First-principles data

Crystal	Space group	Case	observed	Theory	Remark	Result
orthorhombic CuGeIrS<sub>4</sub>	#74	silicon replacing germanium, 1 in 4	-	sX-LDA	-	calculated widest band gap in the vicinity of the Fermi level 1.246 eV; calculated E<sub>LUMO</sub> − E<sub>HOMO</sub> 1.246 eV
tetragonal scandium oxyfluoride	#92	chlorine replacing oxygen, 12.5% Cl	-	rev-vdW-DF2	-	calculated widest band gap in the vicinity of the Fermi level 4.034 eV; calculated E<sub>LUMO</sub> − E<sub>HOMO</sub> 0.000 eV
orthorhombic selenium dioxide	#26	-	-	HSE06+D3(BJ)	-	calculated widest band gap in the vicinity of the Fermi level 4.764 eV; calculated E<sub>LUMO</sub> − E<sub>HOMO</sub> 4.764 eV
orthorhombic cadmium gallate	#40	fluorine replacing oxygen (site 1 of 3), 1 in 24	undoped CdGa2O4 (Fd-3m): band gap = 3.5 eV (powder, diffuse reflectance)	HSE06 hybrid DFT	-	calculated widest band gap in the vicinity of the Fermi level 2.603 eV; calculated E<sub>LUMO</sub> − E<sub>HOMO</sub> 0.000 eV
monoclinic IrLa<sub>2</sub>NaO<sub>6</sub>	#14	neutral vacancy on the oxygen sublattice (site 3 of 3), 40-atom cell	-	r2SCAN+D3(BJ)	-	calculated widest band gap in the vicinity of the Fermi level 1.885 eV; calculated E<sub>LUMO</sub> − E<sub>HOMO</sub> 0.029 eV
β-indium monoselenide	-	niobium replacing selenium, 1 in 16	undoped InSe (P63/mmc): band gap = 1.34 eV (single crystal, 17 K, optical absorption edge)	HSE06 hybrid DFT	doubtful	calculated widest band gap in the vicinity of the Fermi level 0.248 eV
chalcopyrite copper aluminum disulfide	#122	mercury replacing copper, 10% Hg	undoped CuAlS2 (chalcopyrite, I-42d): band gap = 3.49 eV	DFT-LDA	-	calculated widest band gap in the vicinity of the Fermi level 1.051 eV; calculated E<sub>LUMO</sub> − E<sub>HOMO</sub> 0.000 eV
4H-tin disulfide	-	-	band gap = 2.22 eV (4-layer polytype, optical absorption)	GW (G0W0@r2SCAN)	-	calculated widest band gap in the vicinity of the Fermi level 2.312 eV; calculated E<sub>LUMO</sub> − E<sub>HOMO</sub> 2.312 eV
M-type LuTaO4	C2/c	-	-	HISS	-	calculated widest band gap in the vicinity of the Fermi level 6.555 eV; calculated E<sub>LUMO</sub> − E<sub>HOMO</sub> 6.555 eV
trigonal HfS<sub>4</sub>Se<sub>4</sub>Zr<sub>3</sub>	#143	arsenic replacing sulfur (next to 1 Hf and 2 Zr), 1 in 12	-	r2SCAN+rVV10	-	calculated widest band gap in the vicinity of the Fermi level 0.731 eV; calculated E<sub>LUMO</sub> − E<sub>HOMO</sub> 0.000 eV
clausthalite (lead selenide)	-	calcium replacing lead, 1 in 16	undoped PbSe (Fm-3m): band gap = 0.27 eV (approximate)	GW (G0W0@r2SCAN)	-	calculated widest band gap in the vicinity of the Fermi level 0.754 eV; calculated E<sub>LUMO</sub> − E<sub>HOMO</sub> 0.754 eV
tetragonal magnesium tantalate	#136	tin replacing tantalum, 1 in 8	MgTa2O6 (P42/mnm): optical gap = 4.28 eV (at an unstated temperature, from the absorption edge in transmission, on a single crystal)	GGA-PBEsol	-	calculated widest band gap in the vicinity of the Fermi level 3.144 eV; calculated E<sub>LUMO</sub> − E<sub>HOMO</sub> 0.000 eV
CdHg2S3	C2	neutral S vacancy (3-fold site), 24-atom cell	-	DD-RSH-CAM	-	calculated widest band gap in the vicinity of the Fermi level 2.596 eV; calculated E<sub>LUMO</sub> − E<sub>HOMO</sub> 2.596 eV
BNbO4	F-43m	F substituting for O, 1 in 16	-	DD-RSH-CAM	-	calculated widest band gap in the vicinity of the Fermi level 5.961 eV; calculated E<sub>LUMO</sub> − E<sub>HOMO</sub> 1.715 eV; net magnetic moment of the simulation cell (spin only) 1 μB; largest single-site spin moment (m<sub>max</sub>) 0.158 μB
orthorhombic CGe<sub>3</sub>Si<sub>4</sub>	#25	neutral vacancy on the silicon sublattice (next to 4 Ge), 32-atom cell	-	HISS	-	calculated widest band gap in the vicinity of the Fermi level 0.406 eV; calculated E<sub>LUMO</sub> − E<sub>HOMO</sub> 0.406 eV
orthorhombic silver(III) oxide	#43	palladium replacing silver, 1 in 12	-	GW (G0W0@r2SCAN)	-	calculated widest band gap in the vicinity of the Fermi level 0.678 eV; calculated E<sub>LUMO</sub> − E<sub>HOMO</sub> 0.678 eV
Cd2AlBiO6	R3	-	-	GW (G0W0@HSE06)	doubtful	calculated widest band gap in the vicinity of the Fermi level 2.454 eV
InGa7P5As3	Pm	neutral As-on-P antisite (site 3 of 5), 32-atom cell	-	HSE06 hybrid DFT	-	calculated widest band gap in the vicinity of the Fermi level 1.788 eV; calculated E<sub>LUMO</sub> − E<sub>HOMO</sub> 1.788 eV
triclinic P<sub>2</sub>PtSi<sub>3</sub>	#1	boron replacing silicon (site 1 of 6), 8.33% B	-	r2SCAN+D3(BJ)-ATM	-	calculated widest band gap in the vicinity of the Fermi level 0.617 eV; calculated E<sub>LUMO</sub> − E<sub>HOMO</sub> 0.000 eV
monoclinic CsHgNaTe<sub>2</sub>	#12	neutral vacancy on the cesium sublattice, 30-atom cell	-	HSE06 hybrid DFT	-	calculated widest band gap in the vicinity of the Fermi level 2.253 eV; calculated E<sub>LUMO</sub> − E<sub>HOMO</sub> 0.000 eV; net magnetic moment of the simulation cell (spin only) 1 μB; largest single-site spin moment (m<sub>max</sub>) 0.102 μB
tetragonal bismuth oxyselenide	#139	-	-	r2SCAN meta-GGA	-	calculated widest band gap in the vicinity of the Fermi level 0.827 eV; calculated E<sub>LUMO</sub> − E<sub>HOMO</sub> 0.827 eV
wurtzite-stannite Cu<sub>2</sub>HgS<sub>4</sub>Si	-	zirconium replacing mercury, 1 in 4	-	r2SCAN+D3(BJ)-ATM	-	calculated widest band gap in the vicinity of the Fermi level 0.499 eV; calculated E<sub>LUMO</sub> − E<sub>HOMO</sub> 0.499 eV
trigonal Ga<sub>2</sub>In<sub>4</sub>SSe<sub>5</sub>	#156	neutral sulfur antisite on the selenium site (site 2 of 5), 36-atom cell	-	DD-PBE0	-	calculated widest band gap in the vicinity of the Fermi level 1.184 eV; calculated E<sub>LUMO</sub> − E<sub>HOMO</sub> 1.184 eV
monoclinic Al<sub>3</sub>As<sub>4</sub>Ga<sub>4</sub>P<sub>3</sub>	#8	beryllium replacing aluminum (next to 2 As and 2 P), 1 in 6	-	HSE06 hybrid DFT	-	calculated widest band gap in the vicinity of the Fermi level 1.819 eV; calculated E<sub>LUMO</sub> − E<sub>HOMO</sub> 0.000 eV
rhombohedral CdCl<sub>6</sub>Sn	#148	-	-	DD-r2SCANH	-	calculated widest band gap in the vicinity of the Fermi level 4.316 eV; calculated E<sub>LUMO</sub> − E<sub>HOMO</sub> 4.316 eV
tetragonal BCuS<sub>2</sub>	#122	gallium replacing boron, 1 in 10	undoped BCuS2 (I-42d): band gap = 3.61 eV (powder, UV-Vis diffuse reflectance)	r2SCAN0	-	calculated widest band gap in the vicinity of the Fermi level 3.733 eV; calculated E<sub>LUMO</sub> − E<sub>HOMO</sub> 3.733 eV
cubic copper tantalum telluride	#215	phosphorus replacing tellurium, 1 in 16	-	HSE06 hybrid DFT	doubtful: the run may have ended in a false, metastable or unconverged electronic or spin state	calculated widest band gap in the vicinity of the Fermi level 1.601 eV; calculated E<sub>LUMO</sub> − E<sub>HOMO</sub> 0.000 eV
monoclinic CsTe<sub>4</sub>	#14	chlorine replacing tellurium (site 3 of 4), 1 in 32	-	HSE06 hybrid DFT	-	calculated widest band gap in the vicinity of the Fermi level 0.921 eV; calculated E<sub>LUMO</sub> − E<sub>HOMO</sub> 0.000 eV
monoclinic Al<sub>4</sub>GaIn<sub>3</sub>P<sub>8</sub>	#6	-	-	DFT-LDA	-	calculated widest band gap in the vicinity of the Fermi level 1.197 eV; calculated E<sub>LUMO</sub> − E<sub>HOMO</sub> 1.197 eV
triclinic AlAs<sub>4</sub>Ga<sub>6</sub>Sb<sub>3</sub>	#1	-	-	HSE06 hybrid DFT	-	calculated widest band gap in the vicinity of the Fermi level 1.040 eV; calculated E<sub>LUMO</sub> − E<sub>HOMO</sub> 1.040 eV
tetragonal gallium tantalate	#109	-	GaTaO4 (P2/c): band gap = 4.61 eV (powder, diffuse reflectance)	HSE06 hybrid DFT	-	calculated widest band gap in the vicinity of the Fermi level 4.071 eV; calculated E<sub>LUMO</sub> − E<sub>HOMO</sub> 4.071 eV
rhombohedral BiKSe<sub>2</sub>	#160	neutral vacancy on the selenium sublattice (site 2 of 2), 28-atom cell	undoped BiKSe2 (R-3m): band gap = 1.09 eV (powder, diffuse reflectance)	PBEsol+D3	-	calculated widest band gap in the vicinity of the Fermi level 0.871 eV; calculated E<sub>LUMO</sub> − E<sub>HOMO</sub> 0.871 eV